When SrP2O6 (P21/c) is measured, the volume is 13.76 Å³/atom (diffraction). We ran r²SCAN on SrP₂O₆ in P2₁/c and found that its V/N is 14 Å³ per atom.
We ran r²SCAN on K4CePa3N8 in R-3m and found that its V/N is 18 Å³ per atom.
In experiments on Tl2Ag2USe4 (C2/m), the volume is 25.67 Å³/atom (100 K, diffraction). We ran r²SCAN+rVV10 on Tl₂Ag₂USe₄ in C2/m and found that its V/N is 26 Å³ per atom.
We ran r²SCAN on EuGeTeO6 in P312 and found that its V/N is 13 Å³ per atom.
We ran r²SCAN on SmPtF₇ in P2₁/c and found that its V/N is 15 Å³ per atom.
When Y₅GaSi₂ in I4/mcm is calculated with r²SCAN, the V/N is 25 Å³ per atom.
When Ba₄Ag₂N in I4/mmm is calculated with r²SCAN, the V/N is 37 Å³ per atom.
We ran r²SCAN+rVV10 on K₂NpCl₆ in C2/m and found that its V/N is 29 Å³ per atom.
When Nb₆MnRh in Pm-3 is calculated with r²SCAN, the V/N is 17 Å³ per atom.
In the lab, ZnWO4 (P2/c) shows a volume of 11.07 Å³/atom (293 K, diffraction). When ZnWO4 in P21/c is calculated with r²SCAN, the V/N is 11 Å³ per atom.
We ran r²SCAN+rVV10 on LaYTe2 in R3m and found that its V/N is 32 Å³ per atom.
As measured, Cs7O (P-6m2) has a volume of 87.07 Å³/atom (diffraction). We ran r²SCAN on Cs₇O in P-6m2 and found that its V/N is 94 Å³ per atom.
We ran r²SCAN on Ta₆Cr₅Ru in Immm and found that its V/N is 15 Å³ per atom.
We ran r²SCAN on Tl2YNpO6 in Fm-3m and found that its V/N is 16 Å³ per atom.
When AuCrGeS₃ in Cmcm is calculated with r²SCAN, the V/N is 19 Å³ per atom.
Experimentally, GdAgS2 (P21) has a volume of 22.65 Å³/atom (diffraction). We ran r²SCAN on GdAgS2 in P41212 and found that its V/N is 23 Å³ per atom.